A (001) slab of chromium dibromide (CrBr2) [P42/mnm, tetragonal] (3.7 Å thick layer) was studied in vdW-DF2, where its net spin moment equals 1.3 Bohr magnetons per atom.
Within HSE06+D3(BJ), Mg3Sn2ZnO6 [Pm, monoclinic] is found to have a theoretical widest gap in the density of states around EF of 2.868 eV and a theoretical occupied-unoccupied gap of 2.868 eV.
scheelite-type barium tungstate [I41/a, tetragonal] was studied in r2SCAN0, where its theoretical widest gap in the density of states around EF equals 7.282 eV and its theoretical occupied-unoccupied gap equals 7.282 eV.
Ni replacing Li in a sheet of LiH2N (Ni doping level: 12.5%) was studied in DFT (LDA) (remark: doubtful: the cells may differ in a second way, such as a distortion that only some of them made, so their differences needn't come from the stated change), where its ionization potential (IP) equals 3.3 eV.
A neutral H interstitial in Nb2IrRh [P4/mmm] (32-atom cell, from the pure elements) was studied in PET-OMAD-S (machine-learned potential), where its E_f equals -0.1 eV.
Pt substituting for Sn in SnSb2Te4 [R-3m] (1 in 4) was studied in rVV10 (remark: doubtful), where its substitutional energy equals 1.2 eV.
A (110) slab of SrPbSe2 [P4/mmm, tetragonal] (18.4 Å thick layer) was studied in DFT-HSE06, where its theoretical Eg equals 1.7 eV.
In the lab, bulk LaNbO4 (monoclinic fergusonite, C2/c) shows a band gap of 4.35 eV (powder, UV-vis diffuse reflectance). Within DFT-HSE06, a (110) slab of fergusonite lanthanum niobate [C2/c, monoclinic] (4.9 Å thick layer) is found to have a theoretical minimum direct energy gap of 5.769 eV.
Within DFT-r2SCAN, a (110) slab of Lu2Zr2O7 [C2/m, monoclinic] (10.9 Å thick layer) is found to have an ionization potential (IP) of 6.8 eV.
Within DFT-PBEsol, the (100) surface of V3Mo8 [C2/m] (4.7 Å film) is found to have an E_surf of 3.3 J/m².
A (110) slab of MgSc2Fe [P4/mmm, tetragonal] (4.4 Å thick layer) was studied in r2SCAN+SOC, where its density of states within about 0.2 eV of the Fermi energy equals 1.173 states/eV per atom, its maximum spin magnetic moment on a single atom equals 2.444 μB and its magnitude of the largest atomic orbital magnetic moment equals 0.039 μB.
Within DFT-r2SCAN, Zr3AuC [Cmcm] is found to have a ΔEf of -0.8 eV/atom.
Within DFT-PBEsol, a neutral Ba vacancy (14-fold site) in Ba2AlSiP [P-1] (30-atom cell, from the pure elements) is found to have an E_f of 3.9 eV.
Within DFT-PBEsol, a (10-10) slab of Sc2ZrN3 [P-3m1, trigonal] (11.0 Å thick layer) is found to have an electron work function of 3.9 eV.
Within DFT-r2SCAN, a (110) slab of Fr2ScAgCl6 [Fm-3m, cubic] (11.0 Å thick layer) is found to have an E_surf of 0.2 J/m².
Within rVV10, N replacing S in ZrSn2SSe5 [Cm, monoclinic] (N doping level: 16.7%) is found to have a density of states within about 0.4 eV of the Fermi energy of 0.374 states/eV per atom.
Hf4GaSi [I422] was studied in DFT-r2SCAN, where its elastic constant C33 equals 249.8 GPa, its elastic constant C44 equals 110.8 GPa, its VRH Poisson's ratio equals 0.229, its isotropic aggregate VP equals 4.660 km s⁻¹, its transverse elastic wave velocity in the polycrystal equals 2.763 km s⁻¹ and its θD^el equals 341.0 K.
A (110) slab of Ga3As2Sb [Cmc21, orthorhombic] (12.1 Å thick layer) was studied in DFT-HSE06, where its theoretical Eg equals 1.6 eV.
The neutral Pd vacancy in SrPdF6 [R-3, rhombohedral] (supercell size: 32 atoms) was studied in DFT-PBEsol, where its total spin magnetic moment of the cell equals 4 μB and its maximum spin magnetic moment on a single atom equals 0.630 μB.
Within DFT-PBEsol, the (11-20) surface of RuCoPbO6 [P312] (5.0 Å film) is found to have an E_surf of 0.8 J/m².
A (11-20) slab of LaMnSbO6 [P312, trigonal] (5.1 Å thick layer) was studied in r2SCAN+SOC, where its maximum spin magnetic moment on a single atom equals 2.672 μB and its magnitude of the largest atomic orbital magnetic moment equals 0.021 μB.
A (010) slab of SrCaO4 [C2/m, monoclinic] (4.7 Å thick layer) was studied in DFT-HSE06, where its electron affinity χ equals 0.8 eV.
The neutral Si vacancy (5-fold site) in Ca2Pt4SnSi3 [P-4m2, tetragonal] (supercell size: 30 atoms, reference: pure elements) was studied in PET-OMat-S (machine-learned potential), where its E_f equals 1.8 eV.
Within HISS, a (110) slab of Ti6N5 [C2/m, monoclinic] (4.3 Å thick layer) is found to have a theoretical Eg of 0.0 eV.